Computed values

Experiment gives unstrained BeO (P42/mnm) a volume of 6.97 Å³/atom (diffraction). According to r²SCAN, β-BeO (+2% equibiaxial strain in (001)) has a mean atomic volume of 7.3 A^3/atom.

In the lab, unstrained BaGe (Cmcm) shows a volume of 32.45 Å³/atom (diffraction). According to PET-MAD-S 1.6 (machine-learned potential), BaGe (Cmcm) (uniaxial strain ε = -1% along [100]) has a mean atomic volume of 32.9 A^3/atom.

At the PET-OMat-S (machine-learned potential) level, GeSiCSn (Pmm2) (under an applied pressure of 20 GPa) shows a mean atomic volume of 15.7 A^3/atom.

Measurements on SiC (P3m1) find a volume of 10.34 Å³/atom (diffraction). According to PET-MAD-S 1.6 (machine-learned potential), 33R-SiC has a mean atomic volume of 10.4 A^3/atom.

According to SevenNet-0 (machine-learned potential), KLaF4 (P-6m2) has a mean atomic volume of 14.5 A^3/atom.

At the Tersoff (force field) level, CSi2 (P-3m1) (+1.5% uniaxial strain along [11-20]) shows a mean atomic volume of 12.9 A^3/atom.

According to GGA-PBE, Na2CdSi (F-43m) has a mean atomic volume of 21.1 A^3/atom.

Experimentally, unstrained AgCuO2 (R-3m) has a volume of 12.39 Å³/atom (diffraction). According to PBE+rVV10L, AgCuO₂ (C2/m) (-1% equibiaxial strain in (001)) has a mean atomic volume of 12.2 A^3/atom.

At the GGA-PBE level, ordered Rb₃P₀.₅As₀.₅ (P6̄m2) shows a mean atomic volume of 43.6 A^3/atom.

At the GGA-PBEsol level, Hf₂ZrTiN₄ (Cmmm) (under an applied pressure of 4 GPa) shows a mean atomic volume of 10.8 A^3/atom.

According to PET-MAD-S 1.6 (machine-learned potential), ZrTaVSi6 (P2) (+1.5% uniaxial strain along [010]) has a mean atomic volume of 14.5 A^3/atom.

At the PET-OMat-S (machine-learned potential) level, MgHgW₂O₈ (P2) shows a mean atomic volume of 12.7 A^3/atom.

At the MACE-MPA-0 (machine-learned potential) level, Ba2ZrSnO6 (P4/mmm) (+2.4% biaxial strain in the (001) plane) shows a mean atomic volume of 15.6 A^3/atom.

At the PW91 level, InGa₂P₃ (Cmc2₁) shows a mean atomic volume of 23.0 A^3/atom.

At the GGA-PBEsol level, HfWTi₂O₈ (Cm) (uniaxial strain ε = +1.5% along [010]) shows a mean atomic volume of 12.8 A^3/atom.

Experiment gives CuCrO2 (R-3m) a volume of 10.91 Å³/atom (diffraction). At the GGA-PBE level, CuCrO₂ (C2/m) shows a mean atomic volume of 11.1 A^3/atom.